Simulation summary

Formula; Space group; Case; Functional; Remark; Result; experiment
rhombohedral Cs2Sn(IO3)6; R-3, No. 148; -; r2SCAN meta-GGA; -; "ε_STH − ε_VBM 2.16 eV; STH binding energy 0.62 eV"; -
CuMg8Ni15O24; Cm; -; HSE06 hybrid DFT; the magnetic order is undecided; "maximum on-site magnetic moment 1.68 Bohr magnetons; magnetization 0.03 T; energy by which FM order is favored over the best competing order -74 meV per magnetic atom"; -
ScCoRhGa; F-43m; -; r2SCAN meta-GGA; -; "modulus of elasticity in shear 74 GPa; Young's modulus E 189 GPa"; -
hexagonal intermetallic La6PdGa2; P-62m, No. 189; -; r2SCAN meta-GGA; -; heat of formation -0.50 eV/atom; -
Ba3Sr9Bi4I4Br8; P4/mmm; interstitial H; the study of a defect in DD-RSH-CAM (with r²SCAN's lattice and size correction); -; "depth of the defect donor level below the conduction band edge (DD-RSH-CAM functional) 1.45 eV; defect acceptor level above the VBM (DD-RSH-CAM) 0.64 eV; DD-RSH-CAM depth of the defect's deepest level from the nearer band edge 0.64 eV; H⁺ interstitial formation energy for EF at the top of the valence band (DD-RSH-CAM, chemical potential set by H2 gas) 0.94 eV"; -
trigonal titanium mercury nitride Ti2Hg2N; P-3m1, No. 164; -; r2SCAN meta-GGA; -; V/N 15.8 Å³ per atom; -
MgHgGeSiAsP3; P1; -; r²SCAN+rVV10; -; compression modulus 76 GPa; -
α-Bi2O3; -; ion: Cu, by: interstitial, directions: 1; HSE06 (on a learned potential's structures, which DFT didn't relax again where its forces were small, with any size correction from that potential's own relaxations, and in HSE06's lattice); -; lowest barrier to long-range interstitial Cu migration with the HSE06 hybrid functional 0.8 eV; -
ThCr2Si2-type SmIr2Si2 (001); -; -; r2SCAN meta-GGA; -; E_surf 1.63 J/m²; -
monoclinic calcium lead copper fluoride Ca8PbCu7F32; P2, No. 3; -; r²SCAN+U; the magnetic order is undecided; "maximum on-site magnetic moment 0.80 Bohr magnetons; magnetization 0.09 T; energy by which FM order is favored over the best competing order 0.0 meV per magnetic atom"; -
rhombohedral manganese gallium oxide MnGa2O4 (11-20); R-3, No. 148; -; r²SCAN+U; -; IP 5.87 eV; -
monoclinic Sr24WSi7O8; Pm, No. 6; -; r²SCAN+rVV10; -; V/N 25.7 Å³ per atom; -
monoclinic LaYO2(CN2); P2/m, No. 10; -; r²SCAN+rVV10; -; V/N 15.0 Å³ per atom; -
monoclinic gold hafnium tin oxide AuHf18Sn5O48; P2, No. 3; -; r2SCAN meta-GGA; -; "ρ 9.04 g/cm^3; energy relative to competing phases 57 meV per atom; cohesive energy per atom 6.95 eV/atom; DOS at EF 0.00 per eV per atom"; -
Mg3Al2Si3O12 garnet; -; -; r2SCAN meta-GGA; -; compression modulus 175 GPa; bulk modulus 172 GPa (pyrope garnet, powder, 298 K, isothermal, fitted with K0'=1.6, X-ray compression)
chalcopyrite CdSnAs2; -; -; r²SCAN+rVV10; -; compression modulus 58 GPa; -
rhombohedral neodymium copper oxide NdCuO3; R-3c, No. 167; -; r2SCAN meta-GGA; -; V/N 11.2 Å³ per atom; -
orthorhombic Sn5GeO12; Pmmm, No. 47; -; r²SCAN+rVV10; -; V/N 11.6 Å³ per atom; -
kyanite-type Al2GeO5; -; -; r2SCAN meta-GGA; -; "ρ 4.43 g/cm^3; energy relative to competing phases -7 meV per atom; cohesive energy per atom 5.90 eV/atom"; -
Ba2Sr4Cr2Ge3WO18; P-3m1; -; r2SCAN meta-GGA; -; "maximum on-site magnetic moment 2.31 Bohr magnetons; magnetization 0.00 T; energy by which FM order is favored over the best competing order -19.2 meV per magnetic atom"; -
Tl12Si5O16; I-43m; -; r2SCAN meta-GGA; -; "ρ 7.66 g/cm^3; energy relative to competing phases 110 meV per atom; cohesive energy per atom 4.57 eV/atom"; -
rhombohedral Bi4SeS2 (0001); R-3m, No. 166; -; RPBE; on the S side of (0001), O next to Bi, H to S; "Ea(H2O(g) dissociative adsorption, RPBE) 1.14 eV; RPBE energy of the H2O dissociation transition state relative to the gas-phase molecule and clean surface 1.14 eV; DFT-RPBE energy of side-by-side H2O dissociation products 0.95 eV"; -
rhombohedral lithium indium oxide LiInO2; R-3m, No. 166; point defect H_i; derived from HSE06, and from a hydrogen-like model (on r²SCAN's band mass), and from the study of a defect (r²SCAN, against HSE06's band edges); -; defect formation energy of hydrogen in the +1 charge state at the hydrogen donor transition level 1.78 eV; -
RbCuHfS3; Cmcm; -; DD-r²SCANH with spin-orbit coupling; -; lowest direct band-to-band transition energy minus band gap in DD-r2SCANH 0.00 eV; -
wurtzite CdSe; P63mc; (10-10) surface; r²SCAN+rVV10; -; IP 5.97 eV; CdSe (P63mc): ionisation energy 6.62 eV (photoemission)
orthorhombic intermetallic ZrNbGa4; Cmcm, No. 63; -; r2SCAN meta-GGA; -; "modulus of elasticity in shear 72 GPa; Young's modulus E 180 GPa"; -
YCu4Al8; I4/mmm; (100) surface; r2SCAN meta-GGA; -; E_surf 1.09 J/m²; -
K6MnSb5S12; C2; -; r²SCAN+rVV10; -; compression modulus 20 GPa; -
rhombohedral strontium rhodium oxide Sr3Rh2O9 (01-12); R-3c, No. 167; -; r2SCAN meta-GGA; -; E_surf 0.51 J/m²; -
tetragonal barium platinum selenide Ba4PtSe3; I4/mmm, No. 139; -; r²SCAN+rVV10; -; V/N 35.1 Å³ per atom; -
CsLiSn2; P63/mmc; -; r²SCAN+rVV10; -; "modulus of elasticity in shear 8 GPa; Young's modulus E 19 GPa"; -
cubic rubidium lead bromide Rb8PbBr7; P-43m, No. 215; -; r²SCAN+rVV10; -; net magnetization 0.00 Bohr magnetons per atom; -